{"formula": "Sn₃N₄", "sg": "P31c", "xc": "mBJ", "calculated smallest direct gap [eV]": 1.531, "measured": "Sn3N4 (γ, spinel, Fd-3m): band gap = 1.6 eV (direct, approximate)"}
{"formula": "Al₄SiO₈", "sg": "C2/m", "case": "1.5 GPa", "xc": "mBJ", "calculated smallest direct gap [eV]": 6.803, "measured": "Al4SiO8 (mullite, Pbam) at ambient pressure: band gap = 7.7 eV (single crystal, electron energy loss)"}
{"formula": "TaO₂F", "sg": "P4/mmm", "xc": "PBEsol", "calculated smallest direct gap [eV]": 2.427, "measured": "TaO2F (perovskite-type with empty A site, Pm-3m): band gap = 4.1 eV (powder, diffuse reflectance)"}
{"formula": "Zn₄GeSi₃P₈", "sg": "P-4", "xc": "HSE06@PBE", "calculated smallest direct gap [eV]": 1.964}
{"formula": "Al2GaBAs4", "sg": "P-42m", "case": "+2.4% biaxial strain in the (001) plane", "xc": "HSE06@PBE", "calculated smallest direct gap [eV]": 1.254}
{"formula": "Sr₂InTaO₆", "sg": "C2/m", "case": "(100) biaxial strain, ε = +1%", "xc": "TPSS", "calculated smallest direct gap [eV]": 3.893, "measured": "unstrained Sr2InTaO6 (P21/c): band gap = 3.84 eV (powder, diffuse reflectance)"}
{"formula": "h-BN", "sg": "P6₃/mmc", "case": "+3.38% [11-20]/[1-100] shear strain", "xc": "GW (G0W0@PBE)", "calculated smallest direct gap [eV]": 5.095, "measured": "BN (hexagonal (layered), P63/mmc): smallest direct gap = 6.42 eV (film, 300 K, photocurrent excitation spectroscopy)"}
{"formula": "AlSe", "sg": "C2/m", "xc": "rev-vdW-DF2", "calculated smallest direct gap [eV]": 2.131}
{"formula": "marcasite-type OsP₂", "xc": "HSE03", "calculated smallest direct gap [eV]": 1.742}
{"formula": "AlGa2P2As", "sg": "Imm2", "xc": "HSE06@PBE", "calculated smallest direct gap [eV]": 2.296}
{"formula": "Al2PSb", "sg": "R3m", "case": "at 2 GPa", "xc": "PBEsol", "calculated smallest direct gap [eV]": 0.478}
{"formula": "PbAg2ZrTe4", "sg": "Cmm2", "xc": "mBJ", "calculated smallest direct gap [eV]": 1.401}